PBE0 predicts that C14 ScFe2 [P6_3/mmc] has a formation energy from the elements of -0.07 eV per atom.
As measured, Li2Te (Fm-3m) has a formation enthalpy of -85 kcal/mol (298 K). r²SCANh predicts that antifluorite Li2Te has a formation energy from the elements of -1.23 eV per atom.
In the lab, LiB3O5 (Pna21) shows a formation enthalpy of -1113.7 kcal/mol for Li2B6O10, or -2.683 eV/atom (polycrystal, 298 K, solution calorimetry). revPBE gives LBO (LiB3O5) (remark: it relaxed far from the starting structure) a formation energy from the elements of -2.30 eV per atom.
In the lab, K2Mn(SO4)2(H2O)2 (phase not stated) shows a formation enthalpy of -1.697 eV/atom (298 K). r²SCAN+D3 predicts that triclinic K2Mn(SO4)2·2H2O [P-1] (remark: D3 may have made this false) has a formation energy from the elements of -1.68 eV per atom.
As measured, Ti5Ge3 (P63/mcm) has a formation enthalpy of -558.4 kJ/mol (powder, 298 K, Knudsen effusion mass spectrometry). HSEsol predicts that Ti5Ge3 [P63/mcm] has a formation energy from the elements of -0.81 eV per atom.
Experimentally, CoSi2 (Fm-3m) has a formation enthalpy of -102.8 kJ/mol. LAK predicts that CaF2-type CoSi2 has a formation energy from the elements of -0.13 eV per atom.
When Ta2Al (P42/mnm) is measured, the formation enthalpy is -34.2 kJ/mol (298 K, Knudsen effusion mass spectrometry). PBE0 gives sigma-Ta2Al [P4_2/mnm] a formation energy from the elements of -0.36 eV per atom.
SCAN gives 1:2 ordered perovskite Ba3MgTa2O9 a formation energy from the elements of -3.32 eV per atom.
DFT-PBE predicts that AlB2-type TbB2 has a formation energy from the elements of -0.53 eV per atom.
DFT (r2SCAN) predicts that calcite-type VBO3 has a formation energy from the elements of -2.64 eV per atom.
PBE0 gives Li2MoO3(TeO3) [P21/c] a formation energy from the elements of -1.80 eV per atom.
When WOF4 (monoclinic, C2/m) is measured, the formation enthalpy is -1445 kJ/mol. SCAN gives triclinic WOF4 [P-1] a formation energy from the elements of -2.75 eV per atom.
Measurements on ZrC (Fm-3m) find a formation enthalpy of -207.1 kJ/mol (298 K). B3LYP predicts that cubic ZrC has a formation energy from the elements of -0.96 eV per atom.
r²SCAN+D4 gives zinc-blende BeSe [F-43m] a formation energy from the elements of -0.95 eV per atom.
When CuSe (P63/mmc) is measured, the formation enthalpy is -0.205 eV per atom (at 298 K, by calorimetry). PET-OMat (a learned potential that was trained on PBE), at its own relaxed structure and not DFT's predicts that klockmannite CuSe has a formation energy from the elements of -0.12 eV per atom.
SCAN gives spinel LiTi2O4 [Fd-3m] a formation energy from the elements of -3.14 eV per atom.
Experiment gives KI (Fm-3m) a formation enthalpy of -327.65 kJ/mol (298 K). HSEsol predicts that B1 KI has a formation energy from the elements of -1.62 eV per atom.
DFT (r2SCAN) gives sulvanite Cu3VS4 [P-43m] a formation energy from the elements of -0.71 eV per atom.
Experiment gives NaBF4 (Cmcm) a formation enthalpy of -1843 kJ/mol (298 K, reaction calorimetry). vdW-DF-cx predicts that ferruccite (NaBF4) has a formation energy from the elements of -3.01 eV per atom.
DFT-PBEsol gives triclinic Ag6Mo10O33 [P-1] (remark: it relaxed far from the starting structure) a formation energy from the elements of -1.61 eV per atom.
hybrid DFT (HSE06) predicts that triclinic KSbSe2 [P-1] has a formation energy from the elements of -0.77 eV per atom.
BEEF-vdW predicts that chalcopyrite CuGaS2 has a formation energy from the elements of -0.59 eV per atom.
HSEsol gives Aurivillius-phase SrBi2Nb2O9 [Cmc2_1] a formation energy from the elements of -2.40 eV per atom.
Experiment gives BaMoO4 (I41/a) a formation enthalpy of -370 kcal/mol (298 K). PET-MAD (a learned potential that was trained on r²SCAN), at its own relaxed structure and not DFT's gives scheelite-type BaMoO4 a formation energy from the elements of -2.77 eV per atom.
In experiments on Mg(OH)2 (P-3m1), the formation enthalpy is -924.66 kJ/mol (298 K). MS2 predicts that brucite (Mg(OH)2) has a formation energy from the elements of -1.75 eV per atom.
DFT-PBEsol gives ilmenite NaBiO3 [R-3] a formation energy from the elements of -1.21 eV per atom.
When Si3N4 (Fd-3m) is measured, the formation enthalpy is -776 kJ/mol (powder, oxide melt drop solution calorimetry). vdW-DF2 gives gamma-Si3N4 a formation energy from the elements of -0.70 eV per atom.
AM05 predicts that monoclinic Na2In2GeSe6 [Cc] has a formation energy from the elements of -0.68 eV per atom.
r²SCANh predicts that triclinic Tl4Ta2S11 [P-1] has a formation energy from the elements of -0.70 eV per atom.
LAK predicts that AgAlTe2 [I-42d] has a formation energy from the elements of -0.44 eV per atom.
In the lab, NdN (Fm-3m) shows a formation enthalpy of -73 kcal/mol (NaCl type). MS2 predicts that NaCl-type NdN has a formation energy from the elements of -1.41 eV per atom.
PBE+D3 gives orthorhombic CsVO3 [Pbcm] a formation energy from the elements of -2.37 eV per atom.